Computed values

We ran r²SCAN+U on Zn2NiO4 (P4122) and found that its E$_{form}$ is -1.31 eV per atom.
When YBaK$_{2}$Se$_{3}$I (P2$_{1}$/m) is calculated with r²SCAN, the E$_{form}$ is -1.98 eV per atom.
When SiSeS (P3$_{2}$21) is calculated with r²SCAN, the total magnetic moment per atom is 0.00 μB per atom.
We ran r²SCAN on HfScPS$_{2}$ (P3m1) and found that its total magnetic moment per atom is 0.00 μB per atom.
We ran HSE06 on delafossite AlCuO$_{2}$ (R$\bar{3}$m) and found that its calculated direct band gap is 3.98 eV.
We ran r²SCAN on Mg3Bi2 (Ia-3) and found that its bulk modulus B$_{0}$ is 36 GPa. When Mg3Bi2 (P-3m1) is measured, the bulk modulus is 38.4 GPa (resonant ultrasound spectroscopy).
When GaSc$_{3}$O (Pm$\bar{3}$m) (spin-orbit: if heavy) is calculated with r²SCAN, the r2SCAN square-wire resistivity ρ (w = 8 nm, T = 300 K, any SOC correction included) is 49.3 μΩ·cm.
When SnS$_{2}$O$_{8}$ (P$\bar{3}$) is calculated with r²SCAN+rVV10, the calculated density is 3.73 g/cm^3, the formation energy ΔE$_{cp}$ relative to the most competing phases is -79 meV/atom and the E$_{coh}$ per atom is 4.45 eV per atom.